r²SCAN+D3 gives Rh2Si (space group Pnma) a cell volume per atom of 13 A^3/atom.
In experiments on MgCaSi (Pnma), the volume is 22.93 Å³/atom (296 K, diffraction). PBEsol predicts that MgCaSi (space group Pnma) has a cell volume per atom of 22 A^3/atom.
When ZnSe (F-43m) is measured, the bulk modulus is 64 GPa. r²SCAN, Reuss's bound at 300 K predicts that sphalerite ZnSe has an incompressibility of 63 GPa.
In the lab, TiCaO3 (Pnma) shows a volume of 11.17 Å³/atom (diffraction). BEEF-vdW gives cubic perovskite TiCaO3 a cell volume per atom of 12 A^3/atom.
HSE06 gives GdCd4O10B3 (space group Cm) a computed energy gap of 3.7 eV.
B3LYP predicts that monoclinic MoO2 (space group P2_1/c) has a computed energy gap of 0.6 eV.
When Sn2RbBr5 (I4/mcm) is measured, the optical gap is 3.2 eV (powder, optical spectroscopy). B3LYP gives Sn2RbBr5 (space group I4/mcm) (lattice parameters and atomic positions from r2SCAN+rVV10) a computed energy gap of 3.5 eV.
Experiment gives SnCdTl2Se4 (I-42m) a band gap of 1.39 eV (optical). PBE0 predicts that SnCdTl2Se4 (space group I-42m) (lattice parameters and atomic positions from r2SCAN+rVV10) has a computed smallest direct band-gap energy Eg,dir of 1.72 eV.
When Co4Nb2O9 (P-3c1) is measured, the ordered moment is 3 μB (for Co, approximate, neutron diffraction). PBE predicts that Co4Nb2O9 (space group P-3c1) has a local spin moment on Co of 2.42 μB.
HSE06 gives Tl4Ta2S11 (space group P-1) an a-axis lattice constant of 8.235 Å, a cell length b of 9.200 Å, a cell length c of 13.377 Å, an interaxial angle alpha of 72.09 °, a unit-cell angle β of 88.92 ° and a γ of 84.48 °.
OFR2 predicts that pyrite CoS2 has a shear modulus of a randomly oriented polycrystal of 75.1 GPa, a polycrystalline Young's modulus E of 188 GPa, an isotropic Poisson ratio ν of 0.252, an elastic stiffness coefficient c11 of 221 GPa, an elastic stiffness coefficient c12 of 78.6 GPa and an elastic stiffness coefficient c13 of 78.6 GPa.
LDA predicts that WZnBa2O6 (space group Fm-3m) (remark: of the electrons alone, at long wavelengths) has an optical index n of 2.24 and a birefringence of 0.000.
r²SCAN, Reuss's bound, as under hydrostatic pressure gives alpha-BeH2 (space group Ibam) an incompressibility of 26 GPa.
In experiments on SrF2 (Fm-3m), the electronic permittivity is 2.07 (on a single crystal). BLYP gives cubic SrF2 (space group Fm-3m) an optical dielectric constant of 2.18.
Experiment gives Tl2O (R-3m) a formation enthalpy of -178 kJ/mol (hexagonal, 298 K). vdW-DF3-opt2 gives Tl2O (space group R-3m) a formation energy per atom of -0.7 eV per atom.
In the lab, K2O (Fm-3m) shows a = 6.44 Å (fluorite, X-ray diffraction). BLYP predicts that antifluorite K2O (space group Fm-3m) has an a-axis lattice constant of 6.554 Å.